Simulation summary

Compound & Space group & Case & Functional & Remark & Ionization energy [eV] & experiment \\
\hline
beryllium cadmium selenide BeCdSe$_{2}$ & Pmc2$_{1}$, #26 & (010) surface, slab thickness = 7.0 Å & HSE & - & 6.01 & - \\
cesium erbium sulfide CsErS$_{2}$ & R-3m, #166 & (11-20) surface, slab thickness = 8.1 Å & GGA-PBEsol & doubtful: the run may have ended in a false, metastable or unconverged electronic or spin state & 4.16 & - \\
Br1 Cs1 Hg1 I2(110) slab & P2$_{1}$/m, #11 & slab thickness = 10.2 Å & HISS & - & 7.40 & - \\
As1 Cu1 Se2(100) slab & Pna2$_{1}$, #33 & slab thickness = 3.8 Å & EV93 & - & 4.61 & - \\
sodium silver chloride NaAg$_{2}$Cl$_{3}$ & I4/mmm, #139 & (100) surface, slab thickness = 3.9 Å & r2SCAN+D4 & - & 6.17 & - \\
GaAlP2 & P21/m & (001) surface, 12.9 Å film & GAM & - & 5.01 & - \\
HfPtS3Se & Pm & sheet, 2 layers & MS-PBEl & doubtful & 6.15 & - \\
cesium palladium telluride CsPdTe & C2/m, #12 & (010) surface, slab thickness = 9.1 Å & DFT-LDA & - & 4.19 & - \\
ilmenite-type CaSnO$_{3}$(10-11) slab & - & slab thickness = 9.1 Å & r2SCAN+rVV10+SOC & - & 5.24 & CaSnO3 (Pnma): ionisation energy 8.305 eV (film, 12 nm, in situ UPS) \\
Mg2 Pb3 S3 Se2(11-20) slab & R-3m, #166 & slab thickness = 8.0 Å & HSE & - & 5.53 & - \\
4H-CdBr$_{2}$ & - & sheet, 2 layers thick & HSE06+D3 & - & 8.09 & - \\
Al5 P4 Sb1(100) slab & I-4, #82 & slab thickness = 8.8 Å & BLYP+D3 & - & 4.34 & - \\
Sr4CaO5 & I4/m & (001) surface, 10.1 Å film & N12-SX & - & 4.26 & - \\
Ba1 Cu1 F1 Se1(100) slab & P4/nmm, #129 & slab thickness = 8.3 Å & HISS+SOC & - & 4.41 & Ba1 Cu1 F1 Se1 (P4/nmm): ionisation energy 5.17 eV (film, XPS/UPS) \\
Al2 As3 B1 & - & (010) film, slab thickness of about 11 Å, indexed in the ordered cell, As atoms nearest the surface replaced with P & mBEEF & - & 5.06 & - \\
scandium gallium aluminum oxide ScGaAl$_{2}$O$_{6}$ & P-3m1, #164 & (10-10) surface, slab thickness = 5.4 Å & HSE & - & 7.44 & - \\
H2 S2 Se1 Th2 & R-3m, #166 & sheet, 2 layers thick & HSEsol & - & 7.82 & - \\
Cd5 S1 Te4(100) slab & I-4m2, #119 & slab thickness = 4.5 Å & r²SCAN & - & 5.57 & - \\
beryllium zinc telluride BeZn$_{3}$Te$_{4}$ & I-42m, #121 & (100) surface, slab thickness = 14.9 Å & HSE & - & 5.99 & - \\
platinum tin molybdenum sulfide PtSnMoS$_{6}$ & P312, #149 & sheet, 3 layers thick & r2SCAN+rVV10 & doubtful: the cells may differ in a second way, such as a distortion that only some of them made, so their differences needn't come from the stated change & 5.94 & - \\
barium magnesium bismuth fluoride BaMgBiF & P4/nmm, #129 & (100) surface, slab thickness = 13.9 Å & HSE & - & 3.51 & - \\
La2YSb2 & P4/mbm & (101) surface, 7.7 Å film & optPBE-vdW & - & 3.45 & - \\
zinc selenide ZnSe & Pmmn, #59 & (100) surface, slab thickness = 8.0 Å & r²SCAN & - & 6.16 & ZnSe (phase not stated): ionisation energy 6.82 eV (photothreshold) \\
iridium phosphide IrP$_{2}$ & P2$_{1}$/c, #14 & (010) surface, slab thickness = 11.6 Å & r2SCAN+D3(BJ)-ATM & - & 5.28 & - \\